When silver beryllium tin arsenide (AgBe7Sn8As16) (space group I-4) is calculated with r²SCANh, the net moment is 0.00 μB per atom. When Ca2AsI (space group R-3m) is calculated with DFT-HSE06, the calculated least direct gap is 2.56 eV. We ran DFT-r2SCAN on the (010) face of copper germanium sulfide (Cu2GeS3) (space group Imm2) and found that its surface energy is 0.38 J/m². When Ag2HgSiSeS3 (space group Cm) is calculated with DFT-HSE06, the net moment is 0.00 μB per atom. When Ca5Sn2Bi (space group I4/mcm) is calculated with DFT-r2SCAN, the volume is 31.8 Å³ per atom. When magnesium zirconium nitride (MgZrN2) (space group I41/amd) is calculated with a search for hops corrected in HSE06 (with a learned potential, which alone relaxed some or all structures), the migration barrier for interstitial Cu along the easiest path, by HSE06 is 0.825 eV. When magnesium nickel oxide (Mg2NiO3) (space group C2/m) is calculated with r²SCAN+U, the density is 4.66 g/cm³ and the energy above competing phases is 7 meV/atom. We ran the study of a defect in HSE06 (with r²SCAN's lattice and size correction) on Ca on Ce's site in ceria (CeO2) (space group Fm-3m) and found that its defect's donor level by HSE06, below the conduction-band bottom is 2.23 eV, its defect's acceptor level by HSE06, above the valence-band top is 1.33 eV and its defect's deepest level by HSE06, from the nearer band edge is 1.33 eV. When a Sn dopant on an As site (Sn_As) in cubic tetraarsenic hexoxide is calculated with the study of a defect in HSE06 (with r²SCAN+rVV10's lattice and size correction), the defect's donor level by HSE06, below the conduction-band bottom is 4.44 eV, the defect's acceptor level by HSE06, above the valence-band top is 2.31 eV and the defect's deepest level by HSE06, from the nearer band edge is 2.31 eV. When ZrTi15O32 (space group P-4m2) is calculated with r²SCANh, the calculated band gap is 3.43 eV. We ran DFT-r2SCAN on the (131) face of nickel silicide (Ni5Si) (space group Cmmm) (remark: on (131), next to Ni) and found that its barrier to splitting adsorbed H2O in r2SCAN is 0.86 eV, its barrier to splitting gaseous H2O in r2SCAN is 0.39 eV, its energy of H2O's fragments side by side in r2SCAN is -1.04 eV and its transition-state energy for splitting H2O in r2SCAN is 0.386 eV. When the (011) surface of CoAs (space group Pnma) is calculated with DFT-r2SCAN, the adsorption energy of whole H2O in r2SCAN is -0.33 eV. When In3AlO6 (space group R-3) (temperature: 300, carriers: electrons, doping: 19) is calculated with DFT-r2SCAN, the longitudinal modulus, as AMSET was given it is 288 GPa. When V2GeN (space group P63/mmc) is calculated with DFT-r2SCAN, the density is 6.58 g/cm³, the energy above competing phases is 50 meV/atom, the cohesive energy is 5.31 eV/atom and the states at Fermi level is 0.42 per eV per atom. When intermetallic Ta2Mo3 (space group I4/mmm) is calculated with DFT-r2SCAN, the energy of formation is -0.13 eV per atom. When the (01-11) face of iron gallium fluoride (FeGa2F9) (space group P-3m1) is calculated with r²SCAN+rVV10, the semilocal electron affinity is 7.20 eV and the semilocal ionisation energy is 10.13 eV. When neodymium zinc vanadium oxide (NdZn3V4O12) (space group Im-3) is calculated with DFT-r2SCAN (remark: 4f moments left out; the magnetic order is undecided), the net moment is 0.25 μB per atom. When a Co dopant on an Ag site (Co_Ag) in Ag2CdSnSeS3 (space group Cm) is calculated with the study of a defect (r²SCAN+rVV10, against HSE06's band edges), the defect's formation energy in mid-gap, under the growth that favours it is 0.48 eV. In the lab, MgTi2O5 (Cmcm) shows a band gap of 3.6 eV (298 K). When karrooite (magnesium dititanate) (space group Cmcm) is calculated with DFT-HSE06, the calculated band gap is 4.48 eV. We ran DFT-HSE06 on NaGe2N3 (space group Cmc21) and found that its calculated least direct gap is 4.17 eV, its calculated band gap with spin-orbit coupling is 4.04 eV, its density is 4.79 g/cm³ and its energy above competing phases is -143 meV/atom. As measured, CaFeO2 (P4/mmm) has a volume of 12.69 Å³/atom (diffraction). When CaFeO2 (space group P-421m) is calculated with r²SCAN+U+rVV10, the volume is 12.6 Å³ per atom. We ran DFT-r2SCAN on the intermetallic CaRhSn2 (170) surface (space group Cmcm) and found that its work function is 3.39 eV. We ran DFT-r2SCAN on tungsten manganese boride (W3MnB4) (space group Pmm2) and found that its volume is 9.9 Å³ per atom. When the (31-2) face of tantalum vanadium carbide (Ta2V3C4) (space group C2/m) is calculated with the study of adsorption in BEEF-vdW (on RPBE's structures), the spread of the adsorption energy of CO over BEEF-vdW's ensemble is 0.28 eV. We ran DD-r²SCANH with spin-orbit coupling on Cu2GeTeS2 (space group Imm2) and found that its calculated band gap is 0.88 eV. When angelellite (Fe4O3(AsO4)2) (space group P-1) is calculated with r²SCAN+U, the magnetisation is 0.00 T and the lead of parallel spins over the best other order is -143 meV per magnetic atom. We ran DFT-r2SCAN on the (0001) surface of Ni3N (space group P6322) (no spin) and found that its work function is 5.40 eV. We ran DFT-r2SCAN on strontium manganese oxide (SrMn4O8) (space group C2/m) and found that its energy of formation is -2.25 eV per atom. When monoclinic barium orthotitanate is calculated with DFT-HSE06, the calculated least direct gap is 5.87 eV. When Be2TeSe (space group I-42d) is calculated with G0W0 with the Wannier-Mott model (from r²SCAN) (remark: with the binding by the Wannier-Mott model), the calculated optical gap by G0W0 and the Bethe-Salpeter equation is 3.42 eV and the energy of the lowest direct exciton by G0W0 and the Bethe-Salpeter equation is 3.42 eV. We ran r²SCAN+rVV10 on intermetallic HgCd3 (space group P63/mmc) and found that its net moment is 0.00 μB per atom. We ran DFT-HSE06 on barium cadmium oxide (Ba2CdO3) (space group Immm) and found that its calculated band gap is 1.82 eV.